DFT results

1. Zr5Zn [P4/mmm], (110) surface, 8.9 Å film: PET-MAD-S 1.6 (machine-learned potential) surface energy per unit area 1.67 J/m2
2. cubic Pd2P [Fm-3m]: r²SCAN DOS within ~0.2 eV of EF 0.633 states/eV per atom, average band velocity magnitude at EF 6.216 10⁵ m/s
3. tetragonal V8Co [I4/mmm]: GGA-PBEsol DOS within ~0.2 eV of EF 1.118 states/eV per atom, Voigt–Reuss–Hill shear modulus 55.05 GPa, E_Hill 151.8 GPa, elastic stiffness c11 331.9 GPa, elastic stiffness c12 144.6 GPa, elastic stiffness c13 156.5 GPa
4. monoclinic TaW5 [C2/m], neutral W-on-Ta antisite (W_Ta), 36-atom supercell: HISS DOS within ~0.4 eV of EF 0.271 states/eV per atom
5. monoclinic HfTi2SnS8 [P2/m], neutral Hf self-interstitial (Hf_i), 24-atom cell, μi = μi(pure element): r2SCAN+D3(BJ) formation energy -3.17 eV
6. Co2P2O7 [P21/c]: HSE (remark: not the ground state) mean atomic volume 10.9 Å^3/atom [experiment: volume 10.99 Å³/atom (173 K, diffraction)]
7. Sr2ZnTe2F2 [P-4m2], Br substituting for F (site 2 of 2), 1 in 8: optB88-vdW computed largest gap near EF 1.619 eV, computed electronic gap between occupied and empty levels 1.619 eV
8. rhombohedral Re3SnS4Te4 [R3m]: r²SCAN DOS within ~0.4 eV of EF 0.395 states/eV per atom
9. orthorhombic YPdGa2 [Cmcm], (0 1 0) surface plane, film thickness 10.0 Å: r2SCAN+D3(BJ) WF 3.31 eV
10. monoclinic ZrNb4CrC6 [P2/m], neutral Nb vacancy (V_Nb) (site 2 of 2), 24-atom supercell: r²SCAN (remark: not the ground state) DOS within ~0.4 eV of EF 0.293 states/eV per atom, degree of spin polarisation around EF 20.91 %, net magnetic moment of the simulation cell (spin only) 3.812 μ_B, maximum atom-resolved spin moment 2.178 μ_B
11. hexagonal Sc2NbB6 [P6/mmm]: PBEsol+DMFT highest long-lived on-site d-electron moment in the paramagnetic (PM) phase 0.017 μ_B, instantaneous d-shell moment (maximum over sites) 1.673 μ_B, m*/m_band 1.022
12. tetragonal MgCu2SnTe4 [P-42m]: r²SCAN cell parameter a 6.221 angstrom, unit-cell edge length c 6.196 angstrom
13. hexagonal Hf6RuIn2 [P-62m], substitutional Ag on the In site (Ag_In), 1 of 6 replaced: GGA-PBEsol DOS within ~0.4 eV of EF 1.064 states/eV per atom
14. orthorhombic Cd2Hg2SeTe3 [Pmm2]: LDA computed electronic gap between occupied and empty levels 0.017 eV
15. orthorhombic La2MnIr3Si4 [C222]: r²SCAN DOS within ~0.4 eV of EF 0.589 states/eV per atom, degree of spin polarisation around EF -1.01 %, maximum atom-resolved spin moment 3.232 μ_B
16. cubic Ti3Sn [Pm-3n]: r2SCAN+SOC DOS within ~0.4 eV of EF 1.435 states/eV per atom